Computed values

When ferroelectric LiNbO3 (R3c) is calculated with PBE0@PBE, the calculated E_g is 6.15 eV. In experiments on LiNbO3 (R3c), the band gap is 3.95 eV (optical absorption).
When the (11-20) Li2IrReO6 surface (R-3) (10.3 Å thick film) is calculated with PBE, the calculated E_g is 0.00 eV.
We ran PBEsol on the (100) SrCu2Sb2 surface (P4/nmm) (4.5 Å thick film) and found that its calculated E_g is 0.00 eV. In the lab, bulk SrCu2Sb2 (P4/nmm) shows a band gap of 0 eV (a metal, no gap).
We ran r2SCAN on a 2D form of MoSeTe (P-3m1) (thickness of 3 layers) and found that its calculated E_g is 0.65 eV.
We ran HSE06 on the (110) zinc-blende CdO surface (7.1 Å thick film) and found that its calculated E_g is 1.74 eV. Experimentally, bulk CdO (Fm-3m) has an optical gap of 2.2 eV.
We ran HSE06@PBE on the (11-20) KInS2 surface (R-3m) (5.8 Å thick film) and found that its calculated E_g is 2.69 eV.
When the (010) Bi3SbSeTe5 surface (Cm) (8.6 Å thick film) is calculated with PBEsol, the calculated E_g is 0.65 eV.
We ran PBE on the (001) orthorhombic perovskite LaScO3 surface (11.4 Å thick film) and found that its calculated E_g is 3.61 eV. As measured, bulk LaScO3 (Pnma) has a band gap of 6.0 eV (onset of optical conductivity).